DFT results

SnSi3 (R3m) / GGA-PBE / lowest optical phonon frequency at Γ (imaginary shown as negative) 80.95 cm^-1
Hf2ZrSi3N8 (P1), (010) biaxial strain, ε = -2% / GGA-PBEsol / V/N 11 Å3/atom
B2 ZrRu (Pm-3m) / GGA-PBE / compression modulus 189 GPa
beta-silicon carbide / PBE+D3 / V/N 10 Å3/atom [observed: volume = 10.35 Å³/atom (diffraction)]
Cs2SrZnBr6 (I4/m) / GGA-PBE / heat of formation -1.7 eV/atom
GaNiO3 (R-3) / GGA-PBEsol (remark: not the ground state) / D(E) averaged from about 0.2 eV below to about 0.2 eV above EF 0.720 states/eV per atom / largest local spin magnetic moment μ_spin 0.704 μ_B
Sc3AlO6 (Cm), on the lattice of Ga3AlO6 / GGA-PBE / calculated smallest valence-to-conduction band gap at the same k-point 4.563 eV
rutile tantalum dioxide / LAK / D(E) averaged from about 0.2 eV below to about 0.2 eV above EF 0.345 states/eV per atom
Ga4TeSe2S (P3m1) / PBE+D3(BJ) / hole eff. mass (directional harmonic avg.) 0.261 mₑ / polycrystalline shear modulus in the Voigt-Reuss-Hill approximation 18.35 GPa / VRH-averaged elastic modulus E 45.82 GPa / C11 88.51 GPa / C12 22.01 GPa
WMoTe4, sheet, -1.2% biaxial strain in its plane / GGA-PBEsol / VBM depth below vacuum 4.8 eV
Ti4AlC2As (P-6m2), +3% uniaxial strain along [1-100] / r²SCAN / D(E) averaged from about 0.2 eV below to about 0.2 eV above EF 0.488 states/eV per atom / strain-induced change in total energy 6.743 meV per atom / uniaxial stress (tension positive) 5.868 GPa
fcc nickel / r²SCAN / D(E) averaged from about 0.2 eV below to about 0.2 eV above EF 1.285 states/eV per atom / average vF 3.426 10⁵ m/s / spin polarization ratio near the Fermi energy -77.56 % / largest local spin magnetic moment μ_spin 0.721 μ_B [observed: ordered moment = 0.6 μB (fcc, for Ni, 0 K, neutron diffraction)]
MgCdHgSe3 (P3m1), (11-20) biaxial strain, ε = +0.8% / mBJ / electron effective mass 0.15 mₑ
T1-phase sodium niobate (Cmcm), (001) biaxial strain, ε = -1.5% / GGA-PBEsol (remark: doubtful) / electron effective mass 0.44 mₑ
AlB5N6 (Cm) / LAK (remark: doubtful) / electron effective mass 0.52 mₑ
InYO3 (P3m1) / GGA-PBEsol / calculated density 6.540 g/cm³ / average nearest-neighbor distance 2.207 Å / lattice parameter a 3.549 Å / c-axis lattice parameter 5.858 Å / average of the 7 shortest interatomic distances from the In site 2.320 Å